First-principles data

tetragonal Zn2SnSiN4 (No. 134)
functional: r2SCAN+rVV10
calculated density: 5.78 g/cm^3
signed distance to the hull of all other phases (positive above): 262 meV per atom
atomisation energy per atom: 4.18 eV/atom

orthorhombic YCoGe (No. 62), element: Co
functional: r2SCAN meta-GGA
Co EFG Vzz: -5.13 10²¹ V/m²
EFG asymmetry parameter η at Co: 0.68
quadrupolar coupling constant (CQ) of ⁵⁹Co: 52.08 MHz
ν_NQR of the highest-frequency ⁵⁹Co line: 10.62 MHz

tetragonal Ta6GeBi (No. 129)
functional: r2SCAN meta-GGA
E_f: -0.10 eV/atom

PtAu2ZrO5 (Pmn21)
functional: r2SCAN meta-GGA
magnetic moment: 0.00 μ_B/atom

monoclinic Cs9(CN)2I7 (No. 10)
functional: r2SCAN meta-GGA
calculated density: 4.20 g/cm^3
signed distance to the hull of all other phases (positive above): 36 meV per atom
atomisation energy per atom: 3.34 eV/atom

tetragonal Mn3InAl5 (No. 129)
functional: r2SCAN meta-GGA
average volume per atom: 15.5 A^3/atom

orthorhombic BiIrS3 (No. 62)
functional: r2SCAN+rVV10
magnetic moment: 0.00 μ_B/atom

chalcopyrite MgSiN2 (No. 122)
functional: r2SCAN+rVV10
E_f: -1.39 eV/atom

ramsdellite MnO2 (No. 62)
functional: r2SCAN+U
largest atomic magnetic moment: 2.59 Bohr magnetons
magnetization: 0.00 T
ferromagnetic stabilization energy relative to the lowest competing magnetic order: -25 meV per magnetic atom
experimental value: MnO2 (P42/mnm): ordered moment = 2.34 μB (for Mn)

cubic FeI3 (No. 227)
functional: r2SCAN+U+rVV10
calculated density: 3.84 g/cm^3
signed distance to the hull of all other phases (positive above): 222 meV per atom

orthorhombic Nb2VO7 (No. 52)
functional: r2SCAN+U+rVV10
calculated density: 5.13 g/cm^3
signed distance to the hull of all other phases (positive above): 48 meV per atom

Cs2C2 (P-62m)
functional: diffusion Monte Carlo on cohesion (with LDA's fixed nodes, against r2SCAN)
DMC correction to the cohesive energy: 0.12 eV/atom